DFT results

Compound & Symmetry & Theory & Remark & Result & expt. \\
\hline
CsHHfF6 & P1 & HSE12 & doubtful & hole effective mass m_h* harmonically averaged over directions 7.511 m₀ & - \\
lithium metaborate & C2/c, #15 & r2SCAN+rVV10 & - & calculated direct gap E_g,dir 6.346 eV & LiBO2 (P21/c): optical gap 7.56 eV (vacuum-UV transmission cutoff) \\
Cd4SSe2Te & P-4m2 & PET-OMAD-S (machine-learned potential) & without LO-TO splitting & highest-frequency Γ mode without LO–TO splitting 249 cm⁻¹ & - \\
RbLi2CuSe2 & I4mm, #107 & DFT-PBEsol & - & unit cell dimension a 4.625 Å; length of lattice vector c 13.58 Å; mass density 3.668 g/cm3; mean NN distance 2.516 Å & - \\